Computed values

Compound & Space group & System & Functional & Remark & Result & experiment \\
\hline
NaClF & I4/mmm & - & r²SCAN & - & computed bandgap 2.3 eV & - \\
WIr2Co & Amm2 & - & rVV10+SOC & - & DOS within ~0.2 eV of E$_{F}$ 0.682 states/eV per atom; largest on-site spin moment 0.642 μB; largest absolute orbital contribution to an atom's magnetic moment 0.036 μB & - \\
Cu$_{2}$K$_{2}$S$_{4}$Th & C2/m & - & r²SCANh & - & computed bandgap 2.0 eV & optical gap = 2.17 eV (at an unstated temperature, by optical spectroscopy) \\
Ag$_{2}$CoCu & P4/mmm & keeping the CoPt$_{2}$Cu lattice & SevenNet-0 (machine-learned potential) & - & single-crystal elastic constant C44 45.12 GPa; Poisson's ratio (Voigt–Reuss–Hill average) 0.385; longitudinal wave velocity of the polycrystalline aggregate 4.197 km s⁻¹; S-wave velocity of the polycrystalline material 1.817 km s⁻¹; Debye temperature from elastic constants 254.6 K & - \\
C$_{14}$H$_{12}$O$_{8}$S$_{4}$ & P-1 & -1% (001) biaxial strain & rVV10 & - & harmonic average of the effective mass of holes over crystal directions 2.045 m0 & - \\
In$_{2}$Mo$_{2}$O$_{8}$Pb & R-3m & - & MACE-MPA-0 (machine-learned potential) & - & mean atomic volume 20 Å3/atom & - \\
Sr2FeCuO4 & C2/m & at 4.5 GPa & GGA-PBEsol & doubtful: the gap is so narrow that the bands may be crossed or inverted & computed bandgap 0.0 eV & - \\
BeHg$_{3}$S$_{2}$Se$_{2}$ & R3m & - & r²SCAN & - & compression modulus 58 GPa & - \\
IrLa$_{2}$O$_{5}$ & I4/m & +1.6% (100) biaxial strain & r²SCAN & - & DOS within ~0.4 eV of E$_{F}$ 0.625 states/eV per atom; E$_{strained}$ − E$_{unstrained}$ 5.313 meV atom⁻¹; average of the two in-plane principal stresses (tension taken as positive) 3.569 GPa & - \\
C18H10Cl2O2S2 & P-1 & - & TASK & - & computed bandgap 1.6 eV & optical gap = 2.08 eV (295 K, optical spectroscopy) \\
Ga$_{2}$N$_{7}$Sc$_{3}$Y$_{2}$ & R3m & keeping the Sc$_{3}$In$_{2}$Ga$_{2}$N$_{7}$ lattice & GW (G₀W₀@r²SCAN) & - & computed bandgap 0.9 eV & - \\
Sr2ScPt4Ga3 & P-4m2 & - & r²SCAN & - & mean atomic volume 20 Å3/atom & - \\
O$_{12}$WY$_{6}$ & R-3 & - & GLLB-SC & - & computed bandgap 5.2 eV & - \\
BrCa$_{2}$N$_{2}$ & C2/c & +1% (010) biaxial strain & HSE06 & - & computed bandgap 0.0 eV & - \\
BaCa2GaO4F & I4/mcm & - & HSE06 & - & unit cell dimension a 6.657 Å; cell length c 11.15 Å; mass density 4.976 g/cc; average nearest-neighbor distance 2.134 Å; shortest Ba–neighbor distance in the first coordination shell 2.788 Å; longest Ba bond length in the first coordination shell 2.848 Å & - \\
Ag$_{3}$Cd & Pm-3m & - & HSE06 & - & mean atomic volume 18 Å3/atom & - \\